compound	space group	case	experiment	functional	remark	result
CdZn2S3	Cc	at 2 GPa	-	DD-r2SCANH	-	theoretical bandgap 3.46 eV
C1 O1 Ti2	R3m	-	-	DFT-PBEsol	-	bulk resistivity at room temperature 30.1 μΩ-cm
Os1 Ti1	R-3m	-	Os1 Ti1 (Pm-3m): volume 14.47 Å³/atom (diffraction)	DFT (LDA)	-	volume per atom 14.0 Å^3/atom
Cs2TeN2	R-3m	-	-	BEEF-vdW	-	single-crystal elastic constant C13 5.21 GPa; single-crystal elastic constant C33 25.83 GPa; single-crystal elastic constant C44 5.87 GPa; Poisson's ratio νH in the Hill approximation 0.261; speed of sound (longitudinal, polycrystalline) 2.280 km s⁻¹; aggregate shear-wave velocity VS 1.296 km s⁻¹
Lu4 N2 Se1 Te2	C2/m	-	-	vdW-DF-C09	-	directional harmonic mean hole mass ⟨1/mh*⟩⁻¹ 0.306 m0
Al1 Ga1 S1 Te2	Cc	-	-	PET-OMat-S (machine-learned potential)	-	bulk modulus B0 21 GPa
B4 Ta2 W1	Immm	-	-	DFT-r2SCAN	-	E_form -0.57 eV/atom
MgCdS2	I-42d	-	-	DFT-HSE06	-	theoretical minimum direct energy gap 3.249 eV
Ag1 Cu4 Sn1	F-43m	-	-	PBEsol+SOC	-	electronic density of states near the Fermi level (within about 0.2 eV) 0.385 states/eV per atom
Ce1 Na1 S2	R-3m	-	-	DFT-r2SCAN	-	theoretical bandgap 0.84 eV
MgHfAg4	Cmmm	at 1.5 GPa	-	DFT-r2SCAN	-	lowest Γ-point phonon frequency excluding acoustic modes (imaginary reported as negative) 31.35 cm⁻¹
Co4 Hf1 Si4 Ta1	Cmmm	-	-	MACE-MPA-0 (machine-learned potential)	-	volume per atom 13.0 Å^3/atom
HgSbO2F	P21/m	on the lattice of CdSbO2F	-	r2SCAN+rVV10	doubtful: a control may not isolate what it is meant to, or may not be quite as described; without LO-TO splitting	highest optical phonon frequency at Γ 681 cm⁻¹
Ba3 Cu6 Mg1 Zn2	C2/m	-	-	DFT (LDA)	-	volume per atom 21.1 Å^3/atom
CuGa3As2Se2	P-4m2	-	-	DFT-HSE06	without LO-TO splitting	highest optical phonon frequency at Γ 282 cm⁻¹
Ca1 In4 Sb2	R-3m	-	-	DFT-r2SCAN	-	volume per atom 28.0 Å^3/atom
Cs3Tl2InO6	C2/m	-	-	DFT (LDA)	doubtful: it includes the strain energy of another functional's geometry	E_form -1.45 eV/atom
Cd4 Se5 Sn1	I4/mmm	-2% uniaxial strain along [110]	-	DFT-PBEsol	without LO-TO splitting	highest optical phonon frequency at Γ 161 cm⁻¹
Ca1 Ge3 Mg1	Pmn21	-	-	DFT-r2SCAN	-	electronic density of states near the Fermi level (within about 0.4 eV) 0.192 states/eV per atom; ω_max(Γ) of the simulation cell 312.2 cm⁻¹
Ni6 Sn1 Ta1	P4/mmm	-	-	DFT-HSE06	-	E_form -0.23 eV/atom
V1 Zr2	P6/mmm	-	-	r2SCAN+SOC	-	electronic density of states near the Fermi level (within about 0.2 eV) 0.775 states/eV per atom; max. atomic spin moment ms 1.891 μB; maximum absolute m_orb over all atomic sites 0.045 μB
Ga1 Ir2 Mn1	Fm-3m	-	-	DFT-PBEsol	-	volume per atom 13.6 Å^3/atom
Bi1 Sb3 Se1 Te5	Pm	-	-	r2SCAN+D3(BJ)	-	mass density 6.612 g/cm³; average nearest-neighbor distance 2.991 angstrom; cell parameter a 7.381 angstrom; cell length b 4.263 angstrom; length of lattice vector c 10.59 angstrom; cell angle beta (conventional cell) 103.3 deg
Ra3Sr3Se2O4	P-1	-	-	DFT-r2SCAN	without LO-TO splitting	highest optical phonon frequency at Γ 416 cm⁻¹